## Ti2NbTa2C5 in R3m, Hf substituting for Ta (site 2 of 2), 16.7% Hf
PBEsol results
D(E) averaged from about 0.4 eV below to about 0.4 eV above E$_{F}$: 0.288 states/eV per atom

## TiPtSe2Te2 in Cm
r²SCAN+D3(BJ) results
unit cell dimension a: 13.72 angstrom
unit-cell parameter b: 3.741 angstrom
unit-cell parameter c: 6.303 angstrom
density: 7.546 g cm⁻³
average nearest-neighbor distance ⟨d$_{NN}$⟩: 2.542 angstrom
β (conventional cell): 116.8 °

## (010) Ga$_{2}$AlPAs$_{2}$ surface in Imm2, 12.0 Å film
PET-OMat-S (machine-learned potential) results
surface energy per unit area: 0.56 J/m²

## GaAlN$_{2}$ in P3m1
r²SCAN results
calculated band gap: 3.32 eV

## (110) RuCoGa$_{2}$ surface in P4/mmm, 4.1 Å film
LDA results
average nearest-neighbor distance ⟨d$_{NN}$⟩: 2.436 angstrom
film thickness (nucleus to nucleus): 2.422 angstrom
shortest nearest-neighbor distance: 2.402 angstrom

## SiSn in R-3m, (0001) surface, 13.7 Å film, hydrogen-capped
PBE+D3 results
CBM depth below vacuum: 3.73 eV

## (100) Ge$_{3}$Si$_{2}$C surface in Imm2, 5.5 Å film
PET-MAD-S 1.6 (machine-learned potential) results
surface energy per unit area: 1.25 J/m²

## BaGa$_{3}$Au$_{2}$ in P-3m1
PET-OMAD-S (machine-learned potential) results
E$_{f}$: -0.45 eV atom⁻¹

## InAl$_{3}$As$_{3}$Sb in Cm
r²SCAN results
conduction-band effective mass: 0.11 m_e

## copper thiochromite in I4$_{1}$/amd, Li dopant on a Cu site (Li$_\text{Cu}$), 1 in 4
PBE results
D(E) averaged from about 0.4 eV below to about 0.4 eV above E$_{F}$: 0.419 states/eV per atom
spin polarisation near the Fermi level: 83.21 %
net magnetic moment of the simulation cell (spin only): 20.12 μB
highest spin moment of any atom: 2.715 μB

## TiMoS$_{3}$Se in P3m1
rSCAN results
remark: doubtful: the average over energy may be far from the value at the Fermi level itself, and can even change the other way
D(E) averaged from about 0.4 eV below to about 0.4 eV above E$_{F}$: 0.167 states/eV per atom

## (10-10) wurtzite cadmium sulfide surface, 14.5 Å film
PBE0@PBE results
calculated band gap: 2.89 eV
experimental value: bulk CdS (P63mc): band gap 2.4 eV (295 K)

## InAlO3 in P63/mmc, (10-10) surface, 8.5 Å film
PBE0@PBE results
calculated E$_{g}$ (direct): 3.854 eV

## (001) B1 yttrium nitride surface, 7.4 Å film
PBE results
ionization potential: 3.17 eV

## WMoSTe$_{3}$ in Pmc2$_{1}$, two-dimensional (2D) nanosheet, 2 layers
rev-vdW-DF2 results
calculated E$_{g}$ (direct): 0.747 eV

## quartz-type germanium dioxide
MACE-MPA-0+D3(BJ) (machine-learned potential) results
cell volume per atom: 13.8 A^3/atom
experimental value: volume 13.54 Å³/atom (298 K, diffraction)

## (010) MgIn$_{2}$Sb surface in Cm, 10.3 Å film
PBEsol results
work function φ: 4.17 eV

## Si$_{8}$C$_{7}$N in P-4m2, far pair
PET-OMat-S+D3(BJ) (machine-learned potential) results
pairwise interaction energy ΔE$_{int}$ (positive = repulsive): 1.014 eV

## (100) SiWO$_{4}$ surface in Cmmm, 9.5 Å film
PBEsol results
work function φ: 5.32 eV

## Sn in Fm-3m, (111) surface, 11.2 Å film
r²SCAN results
surface energy per unit area: 0.28 J/m²
experimental value: Sn (I41/amd): mean surface energy 0.685 J/m² (at the melting point)

## GeSi$_{3}$O$_{8}$ in P2/m
PBE results
calculated largest spacing between adjacent energy levels near the Fermi level: 3.899 eV
calculated gap between the highest occupied and lowest unoccupied levels: 3.899 eV

## aluminum fluoride in Pm-3m, Zn dopant on an Al site (Zn$_\text{Al}$), 25% Zn
PBEsol results
net magnetic moment of the simulation cell (spin only): 1 μB
highest spin moment of any atom: 0.146 μB

## Hf2S in P63/mmc
PBE results
cell volume per atom: 19.5 A^3/atom

## Hf4C3N in R-3m, under -0.5% of biaxial strain in the (0001) plane ({111} on the underlying cubic axes)
LDA results
D(E) averaged from about 0.4 eV below to about 0.4 eV above E$_{F}$: 0.157 states/eV per atom